Computed values

* monoclinic Rb5PaO5 (C2/c): DFT-r2SCAN volume 23 Å³/atom
* Sr2Cu5F14 (C2/c): r2SCAN+U volume 12 Å³/atom
* cubic CoRhAl2 (Fm-3m): DFT-r2SCAN volume 12 Å³/atom
* tetragonal Ba2SrGeO (P4/mmm): r2SCAN+rVV10 volume 29 Å³/atom
* monoclinic C4H5O3F3 (C2): r2SCAN+rVV10 volume 9 Å³/atom [lab value: volume = 10.18 Å³/atom (100 K, diffraction)]
* rhombohedral Rb3Mn2I8 (R-3m): r2SCAN+U+rVV10 volume 44 Å³/atom
* CrRuAs (P-62m): DFT-r2SCAN volume 15 Å³/atom
* LaMg9Zn3 (C2/m): DFT-r2SCAN volume 21 Å³/atom
* hexagonal Y3Mg3PdGa2 (P-62m): DFT-r2SCAN volume 22 Å³/atom
* cubic Li3TaS4 (P-43m): r2SCAN+rVV10 volume 27 Å³/atom
* Cs2CuScI6 (Fm-3m): r2SCAN+rVV10 volume 38 Å³/atom
* Mg6AuIn3 (P21/m): DFT-r2SCAN volume 22 Å³/atom
* orthorhombic BaAcAgS3 (Cmcm): r2SCAN+rVV10 volume 27 Å³/atom
* cubic YScZn2 (Fm-3m): DFT-r2SCAN volume 21 Å³/atom
* hexagonal KBiZn4O7 (P63mc): DFT-r2SCAN volume 13 Å³/atom
* monoclinic YbNb2O6 (C2/m): DFT-r2SCAN volume 14 Å³/atom
* Fr2TlZrOF5 (I4mm): DFT-r2SCAN volume 22 Å³/atom
* monoclinic La3Pd2Sn4 (C2/m): DFT-r2SCAN volume 27 Å³/atom
* hexagonal CaYGa4 (P6/mmm): DFT-r2SCAN volume 22 Å³/atom
* orthorhombic VCrB2 (Amm2): DFT-r2SCAN volume 9 Å³/atom
* tetragonal Ca2MgGa3Al4 (P-4m2): DFT-r2SCAN volume 21 Å³/atom
* monoclinic OsIBr3 (Cc): r2SCAN+rVV10 volume 30 Å³/atom
* hexagonal LaMn2Ir3 (P6/mmm): DFT-r2SCAN volume 17 Å³/atom
* SrRhF6 (P-1): DFT-r2SCAN volume 13 Å³/atom
* monoclinic C6H16I2N2Pt (C2/c): r2SCAN+rVV10 volume 11 Å³/atom [lab value: volume = 10.77 Å³/atom (100 K, diffraction)]
* tetragonal ScAgAu (I4mm): DFT-r2SCAN volume 18 Å³/atom
* Zn3MnCr8Se16 (R3m): DFT-r2SCAN volume 21 Å³/atom
* InMo2O7F (P2/c): DFT-r2SCAN volume 14 Å³/atom
* monoclinic Mg2TaPd3Sb3 (Cc): DFT-r2SCAN volume 21 Å³/atom
* scheelite-type RbTcO4: DFT-r2SCAN volume 19 Å³/atom [lab value: volume = 18.70 Å³/atom (diffraction)]
* beta-La: DFT-r2SCAN volume 37 Å³/atom [lab value: volume = 37.13 Å³/atom (diffraction)]
* monoclinic Pd5Cu2Au4 (C2/m): DFT-r2SCAN volume 15 Å³/atom